AgPt3Au2 (#5), +1.6% biaxial strain parallel to (001); PBEsol; volume 16.1 Å³/atom
Pb2ScNbO6 (P4/mmm); r2SCAN; volume 13.5 Å³/atom
In3GaAlP2As3 (#8); r2SCAN; volume 24.9 Å³/atom
PtNiGeSi (#26), +1% biaxial strain parallel to (001); PBEsol; volume 14.2 Å³/atom
AgSb (#63); PET-OMat-S (machine-learned potential); volume 23.1 Å³/atom
HfWSe5 (I4mm); PET-OMat-S (machine-learned potential); volume 40.8 Å³/atom
Ga3AlAs4 (#38), at 4 GPa; GFN1-xTB (tight binding); volume 22.1 Å³/atom
VTiTaC3 (#107), -0.8% biaxial strain parallel to (001); PBE; volume 10.1 Å³/atom
Na2Te (#194); PBEsol; volume 27.2 Å³/atom; vs experiment: Na2Te (Fm-3m): volume 32.60 Å³/atom (diffraction)
BaAlGa (#187); PBEsol; volume 28.8 Å³/atom
NiO (#166), [11-20] axis strained uniaxially by -2%; rigid-ion Morse (force field); volume 9.1 Å³/atom; vs experiment: unstrained NiO (Fm-3m): volume 9.08 Å³/atom (diffraction)
Ti3InN (#221), [110] axis strained uniaxially by +2.25%; r2SCAN; volume 14.7 Å³/atom
Ni2Cu2InGa (#187); MACE-MPA-0 (machine-learned potential); volume 13.7 Å³/atom
SrPd2As2 (#139); PBEsol; volume 19.5 Å³/atom
B2 MgSc (#221), [110] axis strained uniaxially by -1%; PBEsol; volume 22.5 Å³/atom
Zn2CrFeO5 (#194); PBE+U; volume 11.6 Å³/atom
Na3SbAs2Cl2 (#42); PBEsol; volume 23.6 Å³/atom
Ag3Cu3Sn2 (#6), [001] axis strained uniaxially by +2%; PBE; volume 17.2 Å³/atom
InGaPSb (#25); PBE; volume 28.6 Å³/atom
Sr2ZnBi2 (#72), [001] axis strained uniaxially by -1.2%; PBE; volume 34.2 Å³/atom
Mo2SSe3 (#156); GFN1-xTB (tight binding) (remark: doubtful: it relaxed to a cell whose proportions differ from the given one's by over 8%); volume 19.6 Å³/atom
Au4In3Sn (#25), [001] axis strained uniaxially by -3.6%; PBE; volume 22.0 Å³/atom
Ba2TiSnO6 (#25), [001] axis strained uniaxially by +1.6%; PBE; volume 14.1 Å³/atom
beta-Co; MACE-MPA-0 (machine-learned potential); volume 10.9 Å³/atom; vs experiment: volume 11.13 Å³/atom (291 K, diffraction)